Simulation summary

crystal	space group	functional	lattice constant a [Å]	lattice constant b [Å]	lattice constant c [Å]	measured
orthorhombic yttrium orthoferrite	Pnma, orthorhombic	r²SCANh	5.585	7.591	5.266	a = 5.601, b = 7.613, c = 5.285 Å (295 K, powder XRD, on the paper's own axes)
barium zinc oxysulfide (BaZnOS)	Cmcm, orthorhombic	r²SCAN+D3	3.936	12.815	6.091	a = 3.962, b = 12.854, c = 6.117 Å (240 K, diffraction, on the paper's own axes)